Computed values

L12 Co₃Ti; SOGGA; volume: 11 Å³ per atom; vs observed: volume = 11.80 Å³/atom (diffraction)
Zn2Cu [P4/nmm]; PET-OMat-S (machine-learned potential) (remark: without LO-TO splitting); highest zone-center phonon: 209 cm⁻¹
TiNbN [#157]; optB88-vdW; formation energy: -1.3 eV per atom
WNb₂Ta₃ [#65]; r2SCAN+SOC; formation energy: 0.0 eV per atom
LaInTe2 [R3m], +2% uniaxial strain along [11-20], other dimensions held; PBEsol; energy relative to the unstrained cell: 1.871 meV/atom; uniaxial stress, positive in tension: 0.832 GPa
Cu₂Cs₂Cl₂IBr [#38], +4.5% uniaxial strain along [001], other dimensions held; HSE06; mean distance to the nearest neighbour: 2.738 Å; shortest distance from Cs to its first shell of neighbours: 3.509 Å; longest distance from Cs to its first shell of neighbours: 3.535 Å
VTi₅C₆ [#164]; PET-OMat-S (machine-learned potential); elastic constant C44: 179.8 GPa; Poisson's ratio (Hill average): 0.226; longitudinal speed of sound in a polycrystal: 9.751 km/s; transverse speed of sound in a polycrystal: 5.800 km/s; elastic Debye temperature: 887.9 K
rhombohedral bismuth ferrite [#161], +2% biaxial strain in the (10-10) plane, other dimensions held; MS-B86bl; largest spin moment on one atom: 3.922 μB; vs observed: unstrained BiFeO3 (rhombohedrally distorted perovskite, R3c): ordered moment = 4.11 μB (single crystal, for Fe)
InSn₂Au [#119], on the lattice of AuAg2In; r2SCAN (remark: doubtful); mean Fermi velocity: 13.02 10⁵ m/s
PtZr₃ [#223], on the lattice of Ti3Pt; PBEsol; density of states within about 0.2 eV of the Fermi level: 0.913 states/eV per atom
FeCrV₂ [#225]; PBEsol+DMFT; calculated band gap: 0.0 eV
Ti3Si4C7 [R3m], -2% biaxial strain in the (10-10) plane; BEEF-vdW; volume: 11 Å³ per atom
CsCl-type InPd; SOGGA (remark: without LO-TO splitting); highest zone-center phonon: 152 cm⁻¹
NbTaMg₄N₆ [#8], +2.4% biaxial strain in the (100) plane; PBEsol; static dielectric constant: 11
In₂CaBaN₂ [#74], on the lattice of BaSrIn2N2; PBEsol; lowest optical phonon at the zone centre (negative if imaginary): -103.4 cm⁻¹
MoPt2-type Pt₂V, -0.75% biaxial strain in the (010) plane; HSE06; volume: 14 Å³ per atom; vs observed: unstrained Pt2V (Immm): volume = 14.39 Å³/atom (diffraction)
IrTiP [#189]; PBEsol; elastic constant C44: 89.75 GPa; Poisson's ratio (Hill average): 0.319; longitudinal speed of sound in a polycrystal: 5.878 km/s; transverse speed of sound in a polycrystal: 3.030 km/s; elastic Debye temperature: 422.0 K
Nb₄TaHfN₆ [#187]; HSE06; density of states within about 0.4 eV of the Fermi level: 0.165 states/eV per atom
Pt₄S₂SeOTe₄ [#8]; HSE12; density of states within about 0.4 eV of the Fermi level: 0.123 states/eV per atom
Mg₂Sr₄Sb₃As [#8]; mBEEF; calculated band gap: 1.4 eV
Ag₂RbKCs₂P₂ [#6]; AM05; hole mass (harmonic mean over directions): 1.673 m_e
SiSbH [#160]; r2SCAN+rVV10; formation energy: 0.2 eV per atom
Au₂BaSiSe₂Te₂ [#5]; r2SCAN; volume: 31 Å³ per atom
Ag₂SrS₂ [#141]; LAK (remark: doubtful: it includes the strain energy of another functional's geometry); formation energy: -1.1 eV per atom